{"compound": "K2SCl6", "space_group": "No. 225", "method": "RS-DDH", "calculated maximum bandgap in the neighbourhood of the Fermi energy [eV]": 3.768, "calculated E_gap (HOMO-LUMO) [eV]": 3.768}
{"compound": "YbBr2", "space_group": "No. 58", "method": "SevenNet-l3i5 (machine-learned potential)", "remark": "doubtful", "mean atomic volume [Å³/atom]": 33.7, "experiment": "volume = 33.46 Å³/atom (diffraction)"}
{"compound": "BaSrZnAs2", "space_group": "Cmc21", "system": "neutral As vacancy (8-fold site), 30-atom cell", "method": "DFT (r2SCAN)", "net μ_spin per cell [μB]": 1, "maximum spin magnetic moment on a single atom [μB]": 0.113}
{"compound": "Rb4AlIn2GaAs4O2", "space_group": "No. 1", "method": "DFT (r2SCAN)", "effective mass of electrons [m0]": 0.19}
{"compound": "LaTiP2O8", "space_group": "C2", "system": "N substituting for O (site 4 of 4), 1 in 32", "method": "DFT (PBEsol)", "net μ_spin per cell [μB]": 3, "maximum spin magnetic moment on a single atom [μB]": 0.657}
{"compound": "Co2Pd3Ni2 (11-20) surface", "space_group": "No. 160", "system": "3.9 Å film", "method": "DFT (PBEsol)", "average DOS within approximately ±0.2 eV of the Fermi level [states/eV per atom]": 1.500, "spin polarization near E_F [%]": -73.01, "maximum spin magnetic moment on a single atom [μB]": 2.122}
{"compound": "ZrV3C4 (11-20) surface", "space_group": "No. 166", "system": "6.0 Å film", "method": "r2SCAN+SOC", "average DOS within approximately ±0.2 eV of the Fermi level [states/eV per atom]": 0.508}
{"compound": "Ti3Cu2AgS8", "space_group": "No. 166", "method": "DFT (PBEsol)", "average DOS within approximately ±0.4 eV of the Fermi level [states/eV per atom]": 0.411, "Hill shear modulus [GPa]": 26.71, "polycrystalline Young's modulus (Hill) [GPa]": 73.33, "second-order elastic constant C11 [GPa]": 141.8, "second-order elastic constant C12 [GPa]": 65.08, "second-order elastic constant C13 [GPa]": 74.77}